Computed values

* ZnGa2Se3S (P1): r2SCAN meta-GGA calculated band gap 2.20 eV
* α-VLi₇N₄: r2SCAN meta-GGA calculated band gap 2.62 eV
* PdNi₂Sb₆ (P-31m): r2SCAN meta-GGA calculated band gap 0.00 eV
* DyCsS₂ (R-3m): r2SCAN+rVV10 (remark: 4f levels left out) calculated band gap 2.40 eV
* Fe₂Zr₃Sc₂ (C2/m): r2SCAN meta-GGA calculated band gap 0.00 eV
* Ca5Ta4O15 (P-3c1): r2SCAN meta-GGA calculated band gap 4.22 eV
* monoclinic perovskite MnBiO₃ (C2/c): r2SCAN+U calculated band gap 0.31 eV [lab value: band gap = 0.9 eV (monoclinic distorted perovskite, powder, soft X-ray emission and absorption)]
* ReNa₅O₆ (C2/m): r2SCAN meta-GGA calculated band gap 2.73 eV
* RhScCa₃O₆ (R-3c): r2SCAN meta-GGA calculated band gap 2.80 eV
* BiMgO3 (Pnma): r2SCAN meta-GGA calculated band gap 0.00 eV
* PtCuPS₂ (Cmc2₁): r2SCAN meta-GGA calculated band gap 0.13 eV
* TaMnLaSrO₆ (Pc): r2SCAN+U calculated band gap 3.04 eV
* PrP₅ (P2₁/m): r2SCAN meta-GGA (remark: 4f levels left out) calculated band gap 0.16 eV
* Zn₂Sr₃P₄ (C2/m): r2SCAN meta-GGA calculated band gap 0.00 eV
* BaAl2O4 (P6322): r2SCAN meta-GGA calculated band gap 4.54 eV [lab value: BaAl2O4 (P63): optical gap = 6.5 eV (roughly, at 10 K, by ultraviolet excitation spectroscopy, on a powder)]
* SmB₂C₂ (P4/mbm): r2SCAN meta-GGA (remark: 4f levels left out) calculated band gap 0.00 eV